Calculated properties

With DFT (LDA), we obtain for a freestanding sheet of PbBr2 (Cmce) (number of layers: 3) an ionization energy of 7.02 eV.

Calculations on the (001) surface of W2MoSi6 (C222) (19.9 Å film) with HSEsol yield a calculated electronic band gap of 0.00 eV.

With DFT-PBE, we obtain for the NiTaSi2(100) surface (Pmn21) (8.2 Å thin film) an E_vac − EF of 4.41 eV.

With DFT-PBEsol, we obtain for ordered Hg0.5Zn0.5S (P3m1) an a-axis lattice constant of 3.948 Å, a c-axis length of 6.578 Å, a density of 6.173 g cm⁻³, a mean NN distance of 2.378 Å and a minimum atomic pair distance r_min of 2.311 Å.

Calculations on a neutral germanium-on-silicon antisite (GeSi) (next to 2 Ge, 2 Si and 8 Ti) in ordered TiSi0.75Ge0.25 (P2/m) (32-atom cell, μi = μi(pure element)) with RPBE (remark: doubtful: it includes the strain energy of another functional's geometry) yield an E_f of 0.20 eV.

Calculations on ordered LiZnSb0.75P0.25 (P-43m) with HSE06@PBE yield a calculated electronic band gap of 1.06 eV.

Calculations on the CSi7(11-20) surface (P3m1) (9.1 Å thin film) with PET-MAD-S 1.6 (machine-learned potential) yield a γ_surf of 0.96 J/m2.

Calculations on the (010) surface of Ge5S2Te3 (Cm) (6.0 Å film) with DFT-PBEsol yield an ionization energy of 4.77 eV.

With r2SCAN+D3(BJ), we obtain for Cd substituting for Al (site 3 of 3) in Al3GaO6 (Cm) (1 in 12) a total spin moment per cell of 1 μB and a largest single-site spin moment (m_max) of 0.379 μB.

Calculations on ordered Zr0.5Hf0.5O2 (Pmmn) with MACE-MPA-0 (machine-learned potential) yield an average volume per atom of 11.5 A^3/atom.

With DFT-PBEsol, we obtain for the MnCoKAs2(100) surface (I-4m2) (7.6 Å thin film) a mean NN distance of 2.497 Å, a distance between the top and bottom atomic planes of the slab of 6.099 Å and a minimum atomic pair distance r_min of 2.184 Å.

With DFT-PBEsol, we obtain for a neutral oxygen-site vacancy (VO) (next to 1 Nb) in NbScPb2O6 (Amm2) (simulation box of 30 atoms) a maximum change in position of a host atom of 0.655 Å.

With DFT (LDA), we obtain for the wurtzite CdSe(11-20) surface (6.4 Å thin film) an ionization energy of 6.04 eV. In the lab, CdSe (P63mc) shows an ionisation energy of 6.62 eV (photoemission).

With HSE06@PBE, we obtain for a slab model of the (10-10) surface of Zn3Cd2MgO6 (~10 Å slab cut parallel to the {11-20} planes of the hexagonal parent structure) an ionization energy of 7.17 eV.

Calculations on a freestanding sheet of ordered PtSe1.5Te0.5 (P3m1) (1L) with PBE+D3(BJ) (remark: doubtful) yield an ionization energy of 4.94 eV.

Calculations on TlMo3Te3 (P63/m) with DFT-PBEsol yield an a-axis lattice constant of 9.428 Å, a c-axis length of 4.553 Å, a density of 8.291 g cm⁻³, a mean NN distance of 2.837 Å and a minimum atomic pair distance r_min of 2.629 Å. Measurements on it find a = 9.441 Å.